First-principles data

Within HSE06, demicheleite-(Br) (BiSBr) in Pnma (on the r2SCAN+rVV10 structure) is found to have a calculated smallest direct gap of 2.82 eV. In experiments on BiSBr (Pnma), the smallest direct gap is 2.03 eV (film, photothermal deflection spectroscopy).